DFT results

When O$_2$Sc$_2$Se [I4/mmm] (P = 10 GPa) is calculated with DFT (PBEsol), the lattice parameter along the a axis is 3.502 Å, the lattice constant c is 10.84 Å, the mass density is 5.020 g cm⁻³, the mean distance to the closest neighbouring atom is 2.221 Å, the minimum distance from Sc to its nearest neighbors is 2.027 Å and the longest Sc–X distance (X = first-shell neighbor) is 2.027 Å.
We ran DFT (PBE) on orthorhombic tridymite (silica) [C222$_1$] and found that its lattice parameter along the a axis is 5.051 Å, its b-axis lattice constant is 8.921 Å, its lattice constant c is 8.392 Å, its mass density is 2.111 g cm⁻³, its mean distance to the closest neighbouring atom is 1.620 Å and its shortest Si nearest-neighbor distance is 1.616 Å. When SiO2 (C2221) is measured, a = 5.034, b = 8.755, c = 8.212 Å (diffraction, on the paper's own axes) and the density is 2.26 g/cm³ (α-tridymite).
When Al$_8$CoLu$_2$ [P4/mmm] is calculated with DFT (PBEsol), the lattice parameter along the a axis is 4.138 Å, the lattice constant c is 10.94 Å, the mass density is 5.539 g cm⁻³, the mean distance to the closest neighbouring atom is 2.703 Å, the minimum distance from Co to its nearest neighbors is 2.437 Å and the longest Co–X distance (X = first-shell neighbor) is 2.437 Å.
When CuIr$_2$ [I4/mcm] (-2% biaxial strain parallel to (001)) is calculated with DFT (PBEsol), the lattice parameter along the a axis is 5.995 Å, the lattice constant c is 4.422 Å, the mass density is 18.73 g cm⁻³, the mean distance to the closest neighbouring atom is 2.397 Å, the minimum distance from Ir to its nearest neighbors is 2.490 Å and the longest Ir–X distance (X = first-shell neighbor) is 2.826 Å.